{"formula": "thiogallate-type cadmium aluminum selenide", "experiment": "band gap 3.08 eV (13 K, optical energy gap)", "xc": "G0W0 with spin-orbit coupling", "computed bandgap [eV]": 3.58}
{"formula": "Sc2GeTe4", "sg": "#166", "xc": "r²SCAN with the gap of HSE06, with independent particles", "largest principal value of the long-wavelength refractive index n_∞": 3.78, "Wemple–DiDomenico oscillator energy [eV]": 2.9}
{"formula": "HgCd2S3", "sg": "#36", "xc": "DFT-r2SCAN", "magnetization M [μB per atom]": 0.00}
{"formula": "Sc2Al3", "sg": "#43", "xc": "DFT-r2SCAN", "E_form [eV atom⁻¹]": -0.45}
{"formula": "alpha-strontium metasilicate", "sg": "#15", "xc": "DFT-r2SCAN", "computed bandgap [eV]": 5.32}
{"formula": "InIr2O6", "sg": "#11", "xc": "DFT-r2SCAN", "volumetric mass density [g cm⁻³]": 9.56, "decomposition energy ΔE_d (compound minus competing phases) [meV/atom]": 88, "E_coh per atom [eV atom⁻¹]": 4.80}
{"formula": "La4GaTe3", "sg": "#13", "xc": "phonons alone in r²SCAN, at 300 K", "electron λ_mfp (300 K, r2SCAN) [nm]": 7.9}
{"formula": "NdCd6", "sg": "P4/mmm", "xc": "DFT-r2SCAN", "volumetric mass density [g cm⁻³]": 7.87, "decomposition energy ΔE_d (compound minus competing phases) [meV/atom]": 59, "N(E_F) [per eV per atom]": 0.58}